Calculated properties

Al1 As4 B1 In2 [No. 38], in the unit cell of In2AlBP4
functional: mBEEF
theoretical direct gap E_g,dir: 0.203 eV

Cu2 S3 Si1 [No. 36], uniaxially strained by +1% along [100]
functional: HSE06
theoretical direct gap E_g,dir: 2.765 eV
strain-induced change in total energy: 0.531 meV atom⁻¹
σ (uniaxial, tension positive): 0.942 GPa
experiment: unstrained Cu2 S3 Si1 (Cc): band gap = 2.56 eV (powder)

CdZn5SSe5 [Cm], +3.6% shear strain between [001] and [010]
functional: DD-r2SCANH
theoretical direct gap E_g,dir: 2.779 eV

Mo2 S1 Se2 Te1 [No. 160], -2.4% (0001) biaxial strain
functional: LC-ωPBE
theoretical direct gap E_g,dir: 4.855 eV